Simulation summary

PBEsol0 run on HfS2Se2Zr [P3m1, No. 156], bromine substitutional on sulfur (BrS) (site 3 of 4), 1 in every 12 substituted (remark: doubtful) finished: theoretical maximum bandgap in the neighbourhood of the Fermi energy = 0.849 eV, net spin magnetic moment per cell = 0.500 Bohr magnetons, largest atomic spin magnetic moment = 0.102 Bohr magnetons
HSE12s run on Al3As5In5P3 [Pm, No. 6] finished: theoretical maximum bandgap in the neighbourhood of the Fermi energy = 1.589 eV, theoretical gap between the highest occupied and lowest unoccupied levels = 1.589 eV
HSE06 run on zircon O4ScV finished: theoretical maximum bandgap in the neighbourhood of the Fermi energy = 4.163 eV, theoretical gap between the highest occupied and lowest unoccupied levels = 4.163 eV [measured: optical gap 3.49 eV (77 K, lowest band of the luminescence excitation spectrum)]
HSE06 run on Sr2GeO4 [P21/c], Si substituting for Ge, 1 in 4 finished: theoretical maximum bandgap in the neighbourhood of the Fermi energy = 5.599 eV, theoretical gap between the highest occupied and lowest unoccupied levels = 5.599 eV
HSE06 run on FrTl3I4 [Cmmm], neutral Tl vacancy (site 1 of 2), 32-atom cell finished: theoretical maximum bandgap in the neighbourhood of the Fermi energy = 2.973 eV, theoretical gap between the highest occupied and lowest unoccupied levels = 0.000 eV, net spin magnetic moment per cell = 1 Bohr magnetons, largest atomic spin magnetic moment = 0.109 Bohr magnetons
HSE06 run on gallium aluminum phosphide (Ga3Al5P8) [Amm2, No. 38], tin substitutional on gallium (SnGa) (site 2 of 2), 1 in every 6 substituted finished: theoretical maximum bandgap in the neighbourhood of the Fermi energy = 2.159 eV, theoretical gap between the highest occupied and lowest unoccupied levels = 0.000 eV
SCAN run on Pb4S3Se [P-1, No. 2], neutral vacant lead site (VPb) (next to 4 S and 2 Se), supercell size: 32 atoms finished: theoretical maximum bandgap in the neighbourhood of the Fermi energy = 0.867 eV, theoretical gap between the highest occupied and lowest unoccupied levels = 0.000 eV
DD-r²SCANH run on niobium platinum germanide (Nb4Pt5Ge5) [C2, No. 5] finished: theoretical maximum bandgap in the neighbourhood of the Fermi energy = 1.174 eV, theoretical gap between the highest occupied and lowest unoccupied levels = 1.174 eV
B1WC run on scandium gallium aluminum nitride (ScGaAl4N6) [P3m1, No. 156], phosphorus substitutional on nitrogen (PN) (site 2 of 6), 1 in every 24 substituted finished: theoretical maximum bandgap in the neighbourhood of the Fermi energy = 3.118 eV, theoretical gap between the highest occupied and lowest unoccupied levels = 3.118 eV
PBEsol run on potassium sodium iron oxide (K3NaFe2O8) [P-3m1, No. 164], rhodium substitutional on iron (RhFe), 1 in every 6 substituted finished: theoretical maximum bandgap in the neighbourhood of the Fermi energy = 0.466 eV, theoretical gap between the highest occupied and lowest unoccupied levels = 0.000 eV
HSE06 run on FeO6RaTe [P312, No. 149], neutral fluorine at an interstitial site (F_i), supercell size: 27 atoms finished: theoretical maximum bandgap in the neighbourhood of the Fermi energy = 1.874 eV, theoretical gap between the highest occupied and lowest unoccupied levels = 0.000 eV, net spin magnetic moment per cell = 7 Bohr magnetons, largest atomic spin magnetic moment = 2.206 Bohr magnetons
DD-r²SCANH run on calcium copper oxide (CaCu2O4) [Pmna, No. 53], cadmium substitutional on copper (CdCu), 1 in every 8 substituted finished: theoretical maximum bandgap in the neighbourhood of the Fermi energy = 1.753 eV, theoretical gap between the highest occupied and lowest unoccupied levels = 1.753 eV, net spin magnetic moment per cell = 1 Bohr magnetons, largest atomic spin magnetic moment = 0.449 Bohr magnetons